First-principles data

[GGA-PBEsol] Al3Sc7 (space group Immm, no. 71), wavelength: 800, thickness: 10: yellowness (b*) = 4, C*ab = 5, solar-weighted absorptance of a planar surface = 43 %, luminous transmittance in daylight (10 nm film) = 33 %, spectral bandwidth of optical hyperbolicity = 0.00 eV, reflectance difference between polarizations at 800 nm = 6 points
[r2SCAN, from the Fermi surface] SbTe2 (space group P-3m1, no. 164): r2SCAN mean plasma frequency ωp = 7.51 eV
[G0W0@r2SCAN] InSb4Te7 (space group P-3m1, no. 164): Fermi-level band narrowing in r2SCAN-based single-shot GW = -5 %, r2SCAN+G0W0 occupied QP bandwidth = 6.19 eV, Fermi-level renormalisation factor Z from single-shot GW on r²SCAN = 0.735
[r²SCAN] Os2La3O10 (space group C2/m, no. 12): volume = 13.2 Å³ per atom; vs experimental value: volume = 13.17 Å³/atom (diffraction)
[r²SCAN] Ni3Fe2 (space group I4/mmm, no. 139): magnetization M = 1.55 μB/atom; vs experimental value: Fe0.4Ni0.6 (alloy, Fm-3m): saturation moment per atom = 1.45 μB
[Boltzmann equation in r2SCAN] GaZn2AgSe4 (space group I-42m, no. 121): relative coherence contribution to the lattice thermal conductivity at 300 K (BTE, r2SCAN) = 3.80 %, max/min LTC anisotropy at 300 K (DFT-r2SCAN + BTE) = 1.05, minimum principal component of κph(300 K) from the BTE at the r²SCAN level = 3.09 W/mK, average relative linewidth ⟨Γ/ω⟩ at 300 K from the r2SCAN phonon Boltzmann equation = 2.13 %, directionally averaged lattice thermal conductivity κL at 300 K from the r2SCAN phonon BTE = 3.18 W/mK, mean phonon thermal conductivity κph at 300 K and 20 nm grain size calculated with the r2SCAN functional = 1.17 W/mK
[r²SCAN] CdTe (cadmium telluride): r2SCAN phonon thermal conductivity in the a direction at 300 K from Boltzmann transport theory = 6.11 W/mK, lattice thermal conductivity along the b axis at 300 K (BTE, r2SCAN) = 6.11 W/mK, c-axis lattice thermal conductivity at 300 K from the Boltzmann transport equation with r2SCAN = 6.11 W/mK, r2SCAN BTE mean free path Λ50 at 50% thermal conductivity accumulation at 300 K = 179.5 nm, mean κ_lat at 300 K with no phonon–isotope scattering (r2SCAN phonon BTE) = 6.23 W/mK, 4ph scattering rate Γ_4ph normalised by the total rate for heat-carrying modes at 300 K (BTE with r2SCAN force constants) = 30.0 %; vs experimental value: thermal conductivity = 7.5 W/(m K) (300 K), thermal conductivity = 6.3 W/(m K)
[r²SCAN] MnAu2 (space group I4/mmm), (103) surface: surface formation energy = 1.27 J/m2
[DD-r2SCANH with spin-orbit coupling] SnIn2ZnO6 (space group R3, no. 146): calculated band gap = 3.91 eV
[r²SCAN] MgO (magnesium oxide) (space group F-43m, no. 216): ε(0) = 5.6; vs experimental value: MgO (periclase, Fm-3m): static permittivity = 9.65 (at 1 MHz)
[optB86b-vdW] hR3-calcium disilicide: volume = 22.1 Å³ per atom; vs experimental value: CaSi2 (P-3m1): volume = 22.25 Å³/atom (diffraction)
[strained cells' stresses (r2SCAN)] Ba2InO3F (space group P4/nmm): longitudinal modulus CL as entered in AMSET = 141 GPa
[r2SCAN+U] Ru4Mn2BaO11 (space group Cc, no. 9): formation energy from the elements = -1.55 eV per atom
[r²SCAN] Al4Ga2O9 (space group C2/m, no. 12): calculated Kane parameter Ep for the transition across the lowest direct bandgap = 2.22 eV
[r2SCAN+rVV10 with independent particles and HSE06's gap, where absorption reaches 1 per μm] chalcopyrite zinc tin phosphide (space group I-42d, no. 122), gap: HSE06, wavelength: 589, thickness: 500: photon energy at which the absorption coefficient reaches 1 μm⁻¹ = 1.78 eV
[HSE] wurtzite MgTe (space group P63mc): ε(0) = 7.4; vs experimental value: static permittivity = 6.1 (β, wurtzite)